## cubic BaTiO3 [Pm-3m]
PET-OMat-S (machine-learned potential) results
atomic volume: 13 Å³ per atom
expt.: volume 12.87 Å³/atom (diffraction)

## ordered SnReS₁.₅Te₂.₅ [P3m1]
rVV10 results
atomic volume: 26 Å³ per atom

## CaCoRuGe₂ [F222], F222 site ordering
r²SCAN results
atomic volume: 17 Å³ per atom

## 1T-NbSe₂ [P3̄m1]
rev-vdW-DF2 results
atomic volume: 22 Å³ per atom
expt.: NbSe2 (P-6m2): volume 22.24 Å³/atom (diffraction)

## Rb₂SiSb₂ [Ibam]
SevenNet-0+D3(BJ) (machine-learned potential) results
atomic volume: 38 Å³ per atom

## Nb2Co3Cu [R-3m], -1% biaxial strain in the (10-10) plane
r²SCAN results
atomic volume: 13 Å³ per atom

## SnGaBr5 [Immm]
PBEsol results
atomic volume: 33 Å³ per atom

## HfTiFe₃Sb₂ [Cm], Cm site ordering
PBEsol results
atomic volume: 15 Å³ per atom

## SrMoS₃ [Pm3̄m], at a pressure of 4.5 GPa
PBEsol results
atomic volume: 20 Å³ per atom

## C14H8AuP6O2 [P-1], at 3 GPa
rVV10 results
atomic volume: 11 Å³ per atom

## CdHg3Zn4Se8 [P3m1], +0.8% biaxial strain in the (10-10) plane
PBEsol results
atomic volume: 26 Å³ per atom

## PuNTe [P4/nmm]
r2SCAN+D3(BJ) results
atomic volume: 19 Å³ per atom

## Ta₂Co₆B [Fm3̄m], ferromagnetic configuration
LDA results
remark: doubtful
atomic volume: 11 Å³ per atom

## ordered Li₃As₀.₅P₀.₅ [P6̄m2]
PET-OMat-S+D3(BJ) (machine-learned potential) results
atomic volume: 14 Å³ per atom

## Rb₃NiH₆ [Fm3̄m]
HSE06 results
atomic volume: 17 Å³ per atom

## Nb₃Au [Pm3̄n], uniaxial [001] strain of +0.75%
r²SCAN results
atomic volume: 18 Å³ per atom
expt.: unstrained Nb3Au (Pm-3n): volume 17.56 Å³/atom (diffraction)

## NpN₂ [Fm3̄m]
HSE06 results
atomic volume: 12 Å³ per atom
expt.: volume 12.57 Å³/atom (298 K, diffraction)

## ordered Mg₀.₅Zn₀.₅O [Pmmn]
rigid-ion Morse (force field) results
atomic volume: 9 Å³ per atom

## MnFe₂PtNi₂ [P4mm], (001) plane strained biaxially by -1%
PBEsol results
remark: doubtful
atomic volume: 12 Å³ per atom

## monoclinic benzene (C₆H₆), (001) plane strained biaxially by +3%
HSE06+D3 results
atomic volume: 10 Å³ per atom
expt.: unstrained C6H6 (P21/c): volume 9.30 Å³/atom (298 K, diffraction)

## Cu3AgCd2Si2Se8 [C2]
HSE06 results
atomic volume: 23 Å³ per atom

## CaLa3Pt2Si2 [P1]
r²SCAN results
atomic volume: 25 Å³ per atom

## W₂Cr₃N₅ [P6̄m2]
PET-OMat-S (machine-learned potential) results
atomic volume: 9 Å³ per atom

## MnPd₅ [Amm2], uniaxial [100] strain of -1.5%
MACE-MPA-0 (machine-learned potential) results
atomic volume: 15 Å³ per atom